DFT results

Calculations on a freestanding sheet of VSe<sub>2</sub> (uniaxially strained by +1% along a shortest lattice vector, transverse dimensions unchanged) with GGA-PBE (remark: not the ground state; doubtful) yield a density of states within about 0.2 eV of the Fermi level of 0.473 states/eV per atom, a spin polarisation near the Fermi level of -13.01 % and a largest spin moment on one atom of 0.778 μB.

With HSEsol, we obtain for orthorhombic LiMnPO<sub>4</sub> (Pnma) (remark: not the ground state) a net moment of 0.71 μB per atom.

Calculations on tetragonal Hf<sub>3</sub>VCN<sub>3</sub> (I4mm) with MACE-MPA-0 (machine-learned potential) yield an energy of formation of -1.45 eV per atom.

With GGA-PBEsol, we obtain for In2PAs (Pm) (Pm order with 44% unlike pairs) (remark: doubtful: the gap is so narrow that the bands may be crossed or inverted) a calculated band gap of 0.05 eV.

Calculations on monoclinic Ag<sub>2</sub>Cu<sub>3</sub>NiSn<sub>2</sub> (Pm) (+2% axial strain in the [001] direction) with GGA-PBEsol yield a lattice constant a of 4.937 Å, a lattice constant b of 4.384 Å, a lattice constant c of 5.596 Å, a density of 9.633 g/cm³, a mean distance to the nearest neighbour of 2.651 Å and a shortest distance from Ag to its first shell of neighbours of 2.657 Å.

Calculations on trigonal Ga<sub>2</sub>CO (P3m1) with GGA-PBEsol yield a density of states within about 0.2 eV of the Fermi level of 0.124 states/eV per atom.

With PBE+D4, we obtain for Se (P3121) (at 4 GPa) (remark: doubtful: the gap is so narrow that the bands may be crossed or inverted) a calculated smallest direct gap of 0.158 eV. Measurements on Se (β, P21/c) at ambient pressure find a band gap of 1.74 eV.

Calculations on rhodochrosite (MnCO3) (No. 167) with r²SCAN yield a largest spin moment on one atom of 4.259 μB. When MnCO3 (R-3c) is measured, the ordered moment is 5 μB (calcite, for Mn).

Calculations on rhombohedral Pb<sub>2</sub>SSe (R-3m) (ε<sub>biax</sub> = +1.5% in the (0001) plane, all other strains zero) with GGA-PBE yield a calculated band gap of 0.58 eV. Experimentally, unstrained PbS0.5Se0.5 (alloy, Fm-3m) has a band gap of 0.33 eV (300 K).

With GFN1-xTB (tight binding), we obtain for orthorhombic NiCu<sub>7</sub> (Cmmm) (P = 16 GPa) a volume of 11.7 Å³ per atom.

Calculations on orthorhombic Ni<sub>3</sub>AgAl<sub>4</sub> (Cmmm) with GGA-PBEsol yield a volume of 12.7 Å³ per atom.

Calculations on B1 ZrN with vdW-DF-cx yield a volume of 11.9 Å³ per atom. In experiments on it, the volume is 11.99 Å³/atom (diffraction).

Calculations on trigonal SiGe<sub>5</sub>C<sub>2</sub> (P3m1) with MACE-MPA-0 (machine-learned potential) (remark: doubtful: it includes the strain energy of another functional's geometry) yield an energy of formation of 0.52 eV per atom.

Calculations on monoclinic In<sub>4</sub>S<sub>5</sub>Se (C2) (+1% axial strain in the [100] direction) with r²SCAN yield a lowest optical phonon at the zone centre (negative if imaginary) of 60.41 cm⁻¹.

With revPBE, we obtain for cubic Hf<sub>3</sub>TiO<sub>8</sub> (P-43m) a volume of 11.1 Å³ per atom.

Calculations on a freestanding sheet of PtTe<sub>2</sub> with SCAN yield an ionization potential of 4.77 eV.

Calculations on cubic HfCoSi (F-43m) with GGA-PBEsol (remark: without LO-TO splitting) yield a top optical phonon of 272 cm⁻¹.

Calculations on tetragonal PtNi<sub>3</sub>Al<sub>4</sub> (P4/mmm) (biaxial ε<sub>∥</sub> = +2.4%, (001) plane) with GGA-PBE yield a volume of 12.9 Å³ per atom.

With PET-OMAD-S (machine-learned potential), we obtain for rhombohedral RhCu<sub>5</sub>Al<sub>2</sub> (R-3m) a lowest optical phonon at the zone centre (negative if imaginary) of 74.06 cm⁻¹.

With BLYP, we obtain for orthorhombic Ta<sub>3</sub>Mo<sub>5</sub> (Pmmm) (biaxial ε<sub>∥</sub> = +1.5%, (010) plane) a calculated band gap of 0.00 eV.

Calculations on rhombohedral In<sub>2</sub>NS (R-3m) with PET-OMat-S (machine-learned potential) yield an energy of formation of 0.02 eV per atom.

Calculations on a freestanding sheet of GeInSbTe<sub>4</sub> with DFT-LDA (remark: doubtful) yield an ionization potential of 5.45 eV.

Calculations on MgCr2S4 (Fd-3m) (at 5 GPa) with GGA-PBE yield a bulk modulus of 104 GPa.

With GGA-PBE, we obtain for hexagonal HfB<sub>2</sub> a resistivity times mean free path, ρλ (along c) of 23.06 10⁻¹⁶ Ω m².

With BLYP, we obtain for NiMoSi (P-62m) (at 3 GPa) a density of states within about 0.2 eV of the Fermi level of 1.015 states/eV per atom.

With MACE-MPA-0+D3(BJ) (machine-learned potential), we obtain for orthorhombic Sc<sub>2</sub>GaAlN<sub>4</sub> (Imm2) (uniaxial strain ∥ [010]: +1.5%, transverse dimensions constant) an energy relative to the unstrained cell of 2.416 meV/atom and a uniaxial stress, positive in tension of 4.911 GPa.

With MEAM (force field), we obtain for 2H-SiC (P6<sub>3</sub>mc) (biaxial ε<sub>∥</sub> = +1%, (11-20) plane) a lowest optical phonon at the zone centre (negative if imaginary) of 265.8 cm⁻¹.

With GGA-PBE, we obtain for cubic HfSiO<sub>4</sub> (F-43m) (biaxial ε<sub>∥</sub> = +1%, (111) plane) a static permittivity of 3.9. In the lab, unstrained HfSiO4 (I41/amd) shows a static permittivity of 9.71 (powder, LCR meter at 1 MHz).

Calculations on orthorhombic Ti<sub>2</sub>TaPd<sub>3</sub>Si<sub>3</sub> (Amm2) ([010], [100] shear strain component = +4.5%) with r²SCAN yield a density of states within about 0.2 eV of the Fermi level of 0.447 states/eV per atom, an energy relative to the unstrained cell of 11.69 meV/atom and a shear stress of 5.583 GPa.

Calculations on orthorhombic Ba<sub>3</sub>ZrTi<sub>2</sub>O<sub>9</sub> (Pmm2) (ε<sub>biax</sub> = +3.6% in the (001) plane, all other strains zero) with r²SCAN yield an energy relative to the unstrained cell of 38.26 meV/atom and a mean in-plane stress, positive in tension of 11.74 GPa.

Calculations on monoclinic SiGe (Pm) (+1.6% axial strain in the [010] direction) with GGA-PBE yield a lattice constant a of 6.511 Å, a lattice constant b of 4.014 Å, a lattice constant c of 6.820 Å, a density of 3.752 g/cm³, a mean distance to the nearest neighbour of 2.415 Å and a shortest distance from Si to its first shell of neighbours of 2.392 Å.

Calculations on orthorhombic HfZrTi<sub>2</sub>O<sub>8</sub> (Cmm2) with r²SCAN yield a hole mass (harmonic mean over directions) of 2.350 m_e.